{"compound": "FePtNi6", "space_group": "Fm-3m", "method": "PET-OMat-S (machine-learned potential)", "polycrystalline transverse sound velocity [km s⁻¹]": 2.943, "Debye temperature derived from elastic moduli [K]": 431.4}
{"compound": "orthorhombic Ag3Sn(100) surface", "system": "slab thickness = 7.3 Å", "method": "PBE+D3(BJ)", "density of electronic states g(E) within roughly 0.2 eV on either side of the Fermi level [states/eV per atom]": 0.315}
{"compound": "In2PAs(11-20) surface", "space_group": "R3m", "system": "slab thickness = 4.3 Å", "method": "PBEsol+D3(BJ)", "ionisation energy [eV]": 5.3}
{"compound": "Zr4Sc2GaTe2", "space_group": "Amm2", "method": "PET-OMat-S (machine-learned potential)", "polycrystalline transverse sound velocity [km s⁻¹]": 2.731, "Debye temperature derived from elastic moduli [K]": 323.9}
{"compound": "GeBi2Te4", "space_group": "R-3m", "system": "2D slab, 1-layer slab", "method": "r²SCAN+rVV10", "ionisation energy [eV]": 5.4}
{"compound": "Li4Mg3Cd", "space_group": "R-3m", "system": "In substituting for Mg (8-fold site), 1 in 12", "method": "DFT (PBEsol)", "remark": "doubtful: it includes the strain energy of another functional's geometry", "substitutional energy [eV]": -0.8}
{"compound": "Ca2AsP5", "space_group": "Cm", "method": "r2SCAN meta-GGA", "average volume per atom [A^3/atom]": 21}
{"compound": "NiAgCu2Al2(110) surface", "space_group": "P4mm", "system": "slab thickness = 8.6 Å", "method": "SevenNet-0 (machine-learned potential)", "specific surface energy [J/m^2]": 1.1}
{"compound": "MoSi2-type FeAl2(110) surface", "system": "slab thickness = 6.3 Å", "method": "DFT (PBEsol)", "remark": "doubtful", "average nearest-neighbour interatomic distance [angstrom]": 2.449, "slab thickness d between the centres of the outermost atoms [angstrom]": 4.317, "shortest interatomic distance d_min [angstrom]": 2.411}
{"compound": "AuInO2(10-10) surface", "space_group": "R-3m", "system": "slab thickness = 4.8 Å", "method": "DFT (PBEsol)", "density of electronic states g(E) within roughly 0.2 eV on either side of the Fermi level [states/eV per atom]": 0.945}
{"compound": "Sb2S3", "system": "2D slab", "method": "DFT (PBEsol)", "electron affinity χ [eV]": 4.8}
{"compound": "Ti4C3", "space_group": "R-3m", "system": "Cd_Ti (site 2 of 2), 1-in-16 replacement", "method": "optB88-vdW", "density of electronic states g(E) within roughly 0.4 eV on either side of the Fermi level [states/eV per atom]": 0.576}
{"compound": "Mg4ZnO5", "space_group": "Immm", "method": "RPBE", "remark": "doubtful", "direction-averaged hole mass m_h (harmonic mean) [m₀]": 2.198}
{"compound": "Ta2AsP(010) surface", "space_group": "Imm2", "system": "slab thickness = 3.4 Å", "method": "PET-MAD-S 1.6 (machine-learned potential)", "specific surface energy [J/m^2]": 1.9}
{"compound": "rhombohedral GeSe", "space_group": "R3m", "experimental value": "GeSe (Pnma): volume = 22.57 Å³/atom (diffraction)", "method": "DFT (PBEsol)", "average volume per atom [A^3/atom]": 22}
{"compound": "PtNiAl3", "space_group": "P3m1", "method": "DFT (PBE)", "density of electronic states g(E) within roughly 0.2 eV on either side of the Fermi level [states/eV per atom]": 0.217}
{"compound": "NbSi3C4", "space_group": "P3m1", "method": "LAK", "density of electronic states g(E) within roughly 0.4 eV on either side of the Fermi level [states/eV per atom]": 0.270}
{"compound": "LiNiOS(11-20) surface", "space_group": "R3m", "system": "slab thickness = 6.1 Å", "method": "DFT (PBEsol)", "specific surface energy [J/m^2]": 0.9}
{"compound": "cubic RbCdF3", "space_group": "Pm-3m", "system": "Va_Rb^{×}, 40 atoms/cell", "method": "DFT (PBEsol)", "remark": "doubtful", "net spin magnetic moment per cell [μ_B]": 0.229, "highest spin magnetic moment among all atomic sites [μ_B]": 0.008}
{"compound": "SnPtSe4", "space_group": "C2/c", "method": "PBE+D3(BJ)", "average volume per atom [A^3/atom]": 23}
{"compound": "Si7C", "space_group": "Cm", "method": "GFN1-xTB (tight binding)", "density of electronic states g(E) within roughly 0.4 eV on either side of the Fermi level [states/eV per atom]": 0.161}
{"compound": "Bi4S3Te3", "space_group": "C2/m", "system": "2D slab, 1-layer slab", "method": "PBE+D3(BJ)", "E_form [eV per atom]": -0.2}
{"compound": "Sb4S3Te3", "space_group": "Cm", "system": "2D slab, 1-layer slab", "method": "HSE06@PBE", "remark": "doubtful", "electron affinity χ [eV]": 4.7}
{"compound": "hexagonal-diamond Ge", "space_group": "P63/mmc", "system": "(0001) surface, 13.4 Å film, hydrogen-capped", "method": "HSE06 hybrid DFT", "computed band gap E_g [eV]": 0.6}
{"compound": "TaWSe4", "space_group": "P-6m2", "system": "Nb_W, 1-in-4 replacement", "method": "PBE+D3(BJ)", "lattice constant a [angstrom]": 3.371, "lattice constant c [angstrom]": 12.66, "doped-site bond distance d_avg, averaged over the 6 nearest neighbours [angstrom]": 2.582, "relative change in mean atomic volume [%]": 0.811}
{"compound": "PdP2", "space_group": "C2/c", "system": "Si substituting for P, 4.17% Si", "experimental value": "undoped PdP2 (C2/c): band gap = 0.65 eV", "method": "DFT-LDA", "computed max. energy gap near E_F [eV]": 0.325, "computed energy gap between occupied and unoccupied states [eV]": 0.000}
{"compound": "ZrSnS2Se2", "system": "Cl substituting for Se in a sheet, 8.33% Cl", "method": "DFT (PBE)", "vertical height h between the lowest and highest atoms [angstrom]": 3.425, "doped-site bond distance d_avg, averaged over the 3 nearest neighbours [angstrom]": 2.840, "ΔA_atom/A_atom [%]": 0.859}
{"compound": "Ti2GeSi3(110) surface", "space_group": "C222_1", "system": "slab thickness = 17.9 Å", "method": "DFT (PBE)", "remark": "doubtful: it includes the strain energy of another functional's geometry", "specific surface energy [J/m^2]": 1.6}
{"compound": "Na(0001) surface", "space_group": "P6_3/mmc", "system": "slab thickness = 15.5 Å", "experimental value": "Na (bcc, Im-3m): mean surface energy = 0.273 J/m² (polycrystal, ultrasonic measurement)", "method": "SevenNet-0 (machine-learned potential)", "specific surface energy [J/m^2]": 0.1}
{"compound": "Ta3CrTe8", "system": "2D slab", "method": "DFT (PBE)", "remark": "not the ground state", "vacuum work function [eV]": 4.6}
{"compound": "graphite (C)", "space_group": "P6_3/mmc", "system": "Va_C^{×} (site 2 of 2), supercell size: 36 atoms, reference: pure elements", "method": "DFT-LDA", "remark": "doubtful: it includes the strain energy of another functional's geometry", "E_f [eV]": 8.2}
{"compound": "Mo2WVS8", "space_group": "Pmm2", "method": "r²SCAN+D3(BJ)", "density [g cm⁻³]": 5.361, "average nearest-neighbour interatomic distance [angstrom]": 2.376, "lattice constant a [angstrom]": 3.170, "cell parameter along the b axis [angstrom]": 12.14, "lattice constant c [angstrom]": 5.500, "mean separation ⟨d⟩ between tungsten and its 6 closest neighbors [angstrom]": 2.401}